DFT results

Calculations on the (100) surface of NdSF (P4/nmm) (9.7 Å film) with r2SCAN meta-GGA yield a max. atomic spin moment ms of 3.004 μ_B.
With HSE06 hybrid DFT, we obtain for a sheet of CoC4N2H4Cl2 (Cmmm, #65) (3 layers) a max. atomic spin moment ms of 2.667 μ_B.
With HSE06 hybrid DFT, we obtain for Ba3V2O3S4 (P63, #173) a max. atomic spin moment ms of 1.871 μ_B.
With HLE17, we obtain for SrVO3 (P21/m) a max. atomic spin moment ms of 1.072 μ_B.
With r2SCAN+D3(BJ), we obtain for a sheet of CrTe2I (C2/m, #12) (2 layers) a max. atomic spin moment ms of 3.295 μ_B.
With r2SCAN meta-GGA, we obtain for BaLa2RuO6 (R-3, #148) a max. atomic spin moment ms of 1.357 μ_B.
With DFT (PBEsol), we obtain for N substituting for O (3-fold site) in CaH12O6Cl2 (P321) (1 in 12) (remark: doubtful: the result may have an error that comes from the set-up or the analysis) a max. atomic spin moment ms of 0.310 μ_B.
With r2SCAN meta-GGA, we obtain for the (100) surface of Rb2VF2Br4 (I4/mmm) (11.2 Å film) a max. atomic spin moment ms of 0.988 μ_B.
Calculations on NiMn2Te4 (I41/amd) with HSE06 hybrid DFT (remark: doubtful) yield a max. atomic spin moment ms of 3.911 μ_B.
With r2SCAN meta-GGA, we obtain for a neutral hydrogen interstitial (H_i) in BaSrSe2O6 (R-3, #148) (30-atom cell) (remark: doubtful: differences from other cells or methods may come from unequal k-meshes, smearings or other settings) a max. atomic spin moment ms of 0.162 μ_B.
Calculations on molybdenum at the lead position (MoPb) in α-PbO (1 in 16) with r2SCAN+rVV10 (remark: doubtful) yield a max. atomic spin moment ms of 1.145 μ_B.
With HSE12, we obtain for a (001)-oriented surface of AgNiO2 (C2/c, #15) (5.0 Å film) a max. atomic spin moment ms of 1.033 μ_B.
In experiments on MnWO4 (P2/c), the ordered moment is 4.6 μB (for Mn, at a low temperature, by neutron powder diffraction, on a polycrystal). Calculations on MnWO4 (Cmcm, #63) with r2SCAN meta-GGA (remark: not the ground state) yield a max. atomic spin moment ms of 4.322 μ_B.
With HSE06 hybrid DFT, we obtain for indium at the strontium position (InSr) in BaSr2AlO4F (I4/mcm, #140) (1 in 8) (remark: doubtful) a max. atomic spin moment ms of 0.228 μ_B.
Calculations on K2NiO2 (I4/mmm, #139) with PBEsol+U yield a max. atomic spin moment ms of 1.465 μ_B.
With DFT (PBEsol), we obtain for Ba6Ni5O15 (R32) a max. atomic spin moment ms of 1.510 μ_B.
With r2SCAN meta-GGA, we obtain for tantalum at the titanium position (TaTi) in β-Al2TiO5 (Cmcm, #63) (1 in 6) a max. atomic spin moment ms of 0.167 μ_B.
With HSE06 hybrid DFT, we obtain for a (010)-oriented surface of Mn2GeO4 (Pbam, #55) (9.3 Å film) (remark: not the ground state; doubtful: the result may have an error that comes from the set-up or the analysis) a max. atomic spin moment ms of 4.383 μ_B.
With TM, we obtain for CuNb2O6 (P-1) (remark: not the ground state) a max. atomic spin moment ms of 0.643 μ_B.
With HSE06 hybrid DFT, we obtain for a (10-10)-oriented surface of Cs2ScCoBr6 (P-3m1, #164) (6.6 Å film) a max. atomic spin moment ms of 1.951 μ_B.
With r2SCAN+rVV10, we obtain for a (110)-oriented surface of elpasolite Rb2NaCrF6 (8.9 Å film) a max. atomic spin moment ms of 2.540 μ_B.
With HSE06 hybrid DFT, we obtain for the (110) surface of Ba2PoMnO6 (Fm-3m) (8.7 Å film) (remark: not the ground state) a max. atomic spin moment ms of 3.558 μ_B.
Calculations on magnesium at the silver position (MgAg) in Rb2AgFeF6 (Fm-3m, #225) (1 in 4) with DFT (PBEsol) (remark: not the ground state) yield a max. atomic spin moment ms of 4.039 μ_B.
Experiment gives FeAsO4 (P21/c) an ordered moment of 4.01 μB (for Fe, 4.2 K, time-of-flight neutron powder diffraction). Calculations on FeAsO4 (C2, #5) with r2SCAN meta-GGA yield a max. atomic spin moment ms of 3.893 μ_B.
Calculations on the (10-10) surface of KCrS2 (P-3m1) (12.4 Å film) with WC+U yield a max. atomic spin moment ms of 2.972 μ_B.
Calculations on MgH6Cu3O6Cl2 (P-3m1, #164) with PBEsol+SOC yield a max. atomic spin moment ms of 0.611 μ_B and a maximum magnitude of the site-projected orbital moment of 0.057 μ_B.
Calculations on iridium at the strontium position (IrSr) in SrSnO3 (Imma, #74) (1 in 8) with r2SCAN meta-GGA (remark: doubtful: the result may have an error that comes from the set-up or the analysis) yield a max. atomic spin moment ms of 2.191 μ_B.
With r2SCAN meta-GGA, we obtain for Cs2NiCl5 (I4mm, #107) a max. atomic spin moment ms of 0.851 μ_B.
Calculations on Ag2MnCl5 (P1, #1) with DFT (PBEsol) yield a max. atomic spin moment ms of 3.476 μ_B.
Calculations on a neutral phosphorus monovacancy (VP) in TaPO5 (P4/nmm, #129) (28-atom cell) with DFT (PBEsol) (remark: doubtful: differences from other cells or methods may come from unequal k-meshes, smearings or other settings) yield a max. atomic spin moment ms of 1.006 μ_B.
With HSE06 hybrid DFT, we obtain for Ba2MnNiAs2N (P1, #1) (remark: doubtful) a max. atomic spin moment ms of 3.781 μ_B.
Calculations on Ta2VO6 (P42/mnm, #136) with PBEsol+SOC (remark: not the ground state) yield a max. atomic spin moment ms of 2.306 μ_B and a maximum magnitude of the site-projected orbital moment of 0.054 μ_B.